Simulation summary

GaFe5Ge2 [I4/mmm]; PBEsol; lattice parameter a: 5.634 Å; length of lattice vector c: 5.654 Å; mass density: 9.146 g/cc; ⟨d_NN⟩: 2.442 Å
Ni2In3 [P-3m1], +1.5% uniaxial strain along [11-20]; r2SCAN; lattice parameter a: 4.376 Å; length of lattice vector c: 5.301 Å; mass density: 8.637 g/cc; ⟨d_NN⟩: 2.625 Å; minimum first-shell distance around Ni: 2.623 Å; distance from Ni to its farthest first-shell neighbor: 2.969 Å; vs measured: unstrained Ni2In3 (P-3m1): a = 4.387, c = 5.295 Å (diffraction)
Pd8Fe [I4/mmm], without spin polarization; r2SCAN; lattice parameter a: 8.236 Å; length of lattice vector c: 3.845 Å; mass density: 11.55 g/cc; ⟨d_NN⟩: 2.689 Å
antifluorite magnesium plumbide; r2SCAN; lattice parameter a: 6.824 Å; mass density: 5.348 g/cc; ⟨d_NN⟩: 2.955 Å; vs measured: a = 6.81 Å (anti-fluorite, 298 K), density = 5.1 g/cm³ (antifluorite)
Sn3Nb2S10 [C2/m]; r2SCAN+D3(BJ); lattice parameter a: 32.48 Å; length of lattice vector b: 3.573 Å; length of lattice vector c: 5.802 Å; mass density: 4.254 g/cc; ⟨d_NN⟩: 2.468 Å; ∠(a, c) of the conventional cell: 90.27 °
PtCo [P-3m1], (0001) plane strained biaxially by -0.5%; PBEsol; lattice parameter a: 2.646 Å; length of lattice vector c: 8.563 Å; mass density: 16.25 g/cc; ⟨d_NN⟩: 2.503 Å; minimum first-shell distance around Co: 2.394 Å; distance from Co to its farthest first-shell neighbor: 2.646 Å; vs measured: unstrained PtCo (P4/mmm): density = 15.7 g/cm³ (permanent-magnet alloy, 76.7 wt% Pt)
FeB-type titanium monoboride, uniaxial strain ε = +3% along [100]; r2SCAN; lattice parameter a: 6.287 Å; length of lattice vector b: 3.036 Å; length of lattice vector c: 4.526 Å; mass density: 4.512 g/cc; ⟨d_NN⟩: 2.087 Å; minimum first-shell distance around B: 1.809 Å; vs measured: TiB (Pnma): a = 6.14, b = 3.06, c = 4.57 Å (polycrystal, Debye-Scherrer X-ray powder diffraction, on the paper's own axes); unstrained TiB (Pnma): density = 4.57 g/cm³
ScLiK2Br6 [I4/m]; HSE06; lattice parameter a: 7.400 Å; length of lattice vector c: 11.02 Å; mass density: 3.355 g/cc; ⟨d_NN⟩: 2.811 Å; minimum first-shell distance around Br: 2.649 Å; distance from Br to its farthest first-shell neighbor: 2.853 Å
Ni4Fe3W [I4/mmm], under 2 GPa pressure; PBEsol; lattice parameter a: 3.484 Å; length of lattice vector c: 14.54 Å; mass density: 11.03 g/cc; ⟨d_NN⟩: 2.463 Å; minimum first-shell distance around W: 2.463 Å; distance from W to its farthest first-shell neighbor: 2.544 Å
W2Ta5 [C2/m], (001) plane strained biaxially by -1.5%; r2SCAN; lattice parameter a: 10.17 Å; length of lattice vector b: 3.207 Å; length of lattice vector c: 7.409 Å; mass density: 17.67 g/cc; ⟨d_NN⟩: 2.741 Å; minimum first-shell distance around W: 2.717 Å
Sn2Ni2Cu7Sb [P-3m1]; PBEsol; lattice parameter a: 4.243 Å; length of lattice vector c: 10.46 Å; mass density: 9.379 g/cc; ⟨d_NN⟩: 2.572 Å
Ru4VSc3 [R-3m], (0001) plane strained biaxially by +0.75%; r2SCAN; lattice parameter a: 4.478 Å; length of lattice vector c: 21.62 Å; mass density: 7.830 g/cc; ⟨d_NN⟩: 2.611 Å; minimum first-shell distance around Ru: 2.574 Å; distance from Ru to its farthest first-shell neighbor: 3.306 Å
Sn2Ag5 [P-1], (010) plane strained biaxially by +1.6%; r2SCAN; lattice parameter a: 5.211 Å; length of lattice vector b: 5.056 Å; length of lattice vector c: 5.521 Å; mass density: 9.365 g/cc; ⟨d_NN⟩: 2.895 Å; minimum first-shell distance around Ag: 2.887 Å
KCO2H [Cmcm], (100) plane strained biaxially by -2%; HSE06; lattice parameter a: 5.985 Å; length of lattice vector b: 6.728 Å; length of lattice vector c: 6.907 Å; mass density: 2.009 g/cc; ⟨d_NN⟩: 1.511 Å; minimum first-shell distance around K: 2.828 Å
CrRuCoO4 [Imma]; PBE+U; lattice parameter a: 5.673 Å; length of lattice vector b: 6.118 Å; length of lattice vector c: 8.803 Å
LaYO3 [Imma], +2% biaxial strain in the (100) plane; HSE06; lattice parameter a: 5.901 Å; length of lattice vector b: 8.849 Å; length of lattice vector c: 6.025 Å; mass density: 5.824 g/cc; ⟨d_NN⟩: 2.282 Å; minimum first-shell distance around La: 2.358 Å